Computed values

With r2SCAN+rVV10, we obtain for a (111)-oriented surface of In (indium metal) (Fm-3m, No. 225) a workfunction of 4.0 eV. Experimentally, In (I4/mmm) has a work function of 4.12 eV.
With PBEsol, we obtain for Rb2Ir2Pt2GeSiAs2 (C2) a formation energy per atom of -0.4 eV/atom.
Calculations on HfZr3O8 (P-4m2, No. 115) with r²SCAN yield a bulk modulus B of 187 GPa.
Calculations on ScNiB2(150) surface (Cmcm, No. 63) (no spin) with r²SCAN yield a workfunction of 3.9 eV.
Calculations on Be3Ga2Si6O18 (C2, No. 5) with HSE06 yield a computed smallest direct gap of 6.70 eV.
Calculations on the (102) surface of TaNb (P42/mmc) with r²SCAN yield a workfunction of 4.0 eV.
With RPBE, we obtain for NiPt2Sn6(0001) surface (P-3m1, No. 164) (remark: on (0001), nearest to Pt and Sn) a DFT-RPBE energy of side-by-side CH4 dissociation products of 0.97 eV.
With r2SCAN+rVV10, we obtain for Ga2AlSe3 (P-31m) a V/N of 25 Å³ per atom.
With r²SCAN, we obtain for PtIn(201) surface (C2/m, No. 12) a surface energy σ of 1.2 J/m2.
With r²SCAN, we obtain for Nb2Mo4PdHg5C4 (P-3m1, No. 164) a formation energy per atom of -0.1 eV/atom.
Calculations on K4Li25 (I-43m, No. 217) with r²SCAN yield a bulk modulus B of 10 GPa.
Calculations on a (111)-oriented surface of Tl2C2O4 (thallous oxalate) (Pbam, No. 55) with r2SCAN+rVV10 yield a surface energy σ of 0.3 J/m2.
Calculations on WAs2S2 (Pc) with an optimally tuned hybrid (PBE-based, with a spin-orbit correction) yield a computed Eg^dir − Eg (optimally tuned hybrid) of 0.06 eV.
With r²SCAN, we obtain for NiPd3 (P4/mmm, No. 123) a total magnetic moment per atom of 0.5 μ_B/atom.
With G0W0@HSE06, we obtain for LiSiB (F-43m, No. 216) (start: HSE06) a lowest direct HSE06+G0W0 bandgap of 3.35 eV and a minimum direct gap minus fundamental gap (G0W0 on HSE06) of 2.44 eV.
Calculations on CsCeZnSe2S (Cmcm, No. 63) with r²SCAN yield a shear modulus of 17 GPa and a modulus of elasticity of 42 GPa.
With r2SCANh, we obtain for Mn11GaGe11O33(BO3) (P1, No. 1) a V/N of 12 Å³ per atom.
With r²SCAN, we obtain for Cr5B4(071) surface (Immm, No. 71) a surface energy σ of 2.9 J/m2.
Calculations on SrRuGe3 (I4mm) with r²SCAN yield a formation energy per atom of -0.4 eV/atom.
Calculations on Ti2OsO6 (Pmma, No. 51) with r²SCAN yield a shear modulus of 105 GPa and a modulus of elasticity of 275 GPa.
Calculations on LaCuTe2 (R-3m, No. 166) with r2SCAN+rVV10 yield a ρ_calc of 4.72 g/cm³, a formation energy ΔEcp relative to the most competing phases of 325 meV per atom and a cohesive energy of 4.23 eV/atom.
Calculations on Ru11TcO47Br (P1, No. 1) (gap: HSE06, wavelength: 589, thickness: 500) with r2SCAN with independent particles and HSE06's gap yield a polarization-dependent absorption edge shift of 0.12 eV, an α(589 nm) of 0.00 per μm, a photovoltaic efficiency limit for an absorber thickness of 500 nm of 4.8 %, an independent-particle electronic dielectric constant of 5.21 and an Abbe's number of 8.4.
With r²SCAN, we obtain for BaSrAlNbO6 (F-43m, No. 216) a formation energy per atom of -3.3 eV/atom.
Calculations on the (010) surface of ZnMnO2 (Pna21) with r²SCAN yield a r2SCAN E_ads(NH3, molecular) of -1.25 eV.